Calculated properties

triclinic Nb7CuLi24O28 in P1, triclinic by hybrid DFT (HSE06) -> calculated band gap 1.71 eV
triclinic W4Cu2LuLaO16 in P1, triclinic by hybrid DFT (HSE06) -> calculated band gap 2.74 eV
orthorhombic CdP2 in Pna2_1, orthorhombic by DFT (r2SCAN) -> calculated band gap 1.64 eV; vs experimental value: CdP2 (P43212): band gap = 2.02 eV (single crystal, 293 K)
tetragonal Zn7MgAg16Si8Se32 in I-4, tetragonal by r2SCANh -> calculated band gap 2.04 eV
orthorhombic SnCu2Te2S in Imm2, orthorhombic by r2SCAN+rVV10 -> calculated band gap 0.00 eV
tetragonal B2AsP in I-42d, tetragonal by hybrid DFT (HSE06) -> calculated band gap 1.86 eV
half-Heusler BiPdLa by r2SCANh -> calculated band gap 0.65 eV; vs experimental value: band gap = 0.05 eV (polycrystal, thermal activation of resistivity above room temperature)
tetragonal Fe2Ba2OS2F2 in I4/mmm, tetragonal by r2SCANh -> calculated band gap 2.21 eV
monoclinic Ba3B6O11F2 in P2_1, monoclinic by hybrid DFT (HSE06) -> calculated band gap 7.17 eV
orthorhombic NbCa2O4Br in Pbcm, orthorhombic by DD-r2SCANH with spin-orbit coupling -> calculated band gap 6.02 eV
Zn2SnO4 in P4122 by HSEsol -> calculated band gap 3.32 eV
rhombohedral HgMg4S5 in R3m, rhombohedral by G0W0 with spin-orbit coupling -> calculated band gap 2.66 eV
monoclinic Rh15CrNi8O32 in Cm, monoclinic by r2SCAN+U -> calculated band gap 1.18 eV
tetragonal AlAu5Ag in P4/mmm, tetragonal by DFT (r2SCAN) -> calculated band gap 0.00 eV
CuCdF4 in I4/mcm by r2SCAN+U -> calculated band gap 3.66 eV
tetragonal Ga2Ba3O6 in I4/mmm, tetragonal by hybrid DFT (HSE06) -> calculated band gap 2.42 eV
stannite HgCu2GeTe4 by hybrid DFT (HSE06) -> calculated band gap 0.37 eV
tetragonal La5AsS4 in I4/mmm, tetragonal by DFT-PBEsol -> calculated band gap 0.00 eV
orthorhombic Y2BaS4 in Pnma, orthorhombic by evGW0 -> calculated band gap 3.49 eV
Bi24PtSb7Se48 in Cm by hybrid DFT (HSE06) -> calculated band gap 0.95 eV
Bi2Ge3Se6 in R3m by hybrid DFT (HSE06) -> calculated band gap 0.00 eV
YAlSe3 in Pm by hybrid DFT (HSE06) -> calculated band gap 2.43 eV
In7Sb24AsS48 in Cm by HSE06+D3 -> calculated band gap 1.77 eV
CdZn3Te4 in I-42m by hybrid DFT (HSE06) -> calculated band gap 2.00 eV
monoclinic V3RbO8 in P2_1/m, monoclinic by G0W0 with spin-orbit coupling -> calculated band gap 3.65 eV
monoclinic Ga3SiCN3 in Pm, monoclinic by hybrid DFT (HSE06) -> calculated band gap 3.89 eV
monoclinic Zn2TeO5 in C2/c, monoclinic by hybrid DFT (HSE06) -> calculated band gap 3.20 eV
chalcopyrite AlCuS2 in I-42d, tetragonal by an optimally tuned hybrid with spin-orbit coupling -> calculated band gap 3.54 eV; vs experimental value: band gap = 3.49 eV (chalcopyrite, direct)
rhombohedral InSb2Te4 in R-3m, rhombohedral by vdW-DF3-opt2 -> calculated band gap 0.00 eV
Tl2BeGeTe4 in I-42m by hybrid DFT (HSE06) -> calculated band gap 0.88 eV
tetragonal Sn3Ga2Ca3O12 in I4_1/acd, tetragonal by DFT (r2SCAN) -> calculated band gap 2.93 eV
cubic AlAcO3 in Pm-3m, cubic by hybrid DFT (HSE06) -> calculated band gap 5.59 eV